Calculated properties

When SrAuCuSi2 (space group No. 119) is calculated with HSE06, the computed bandgap energy is 0.00 eV.
When CoSn4 (space group No. 68) is calculated with LDA (VWN), the DOS near EF (about ±0.4 eV) is 0.462 states/eV per atom.
We ran AM05 on layered hexagonal MgMoN2 and found that its average volume per atom is 9.5 Å3/atom. In the lab, it shows a volume of 9.68 Å³/atom (298 K, diffraction).
When CsSnFBr2 (space group P21/m) is calculated with LDA, the formation energy from the elements is -2.00 eV atom⁻¹.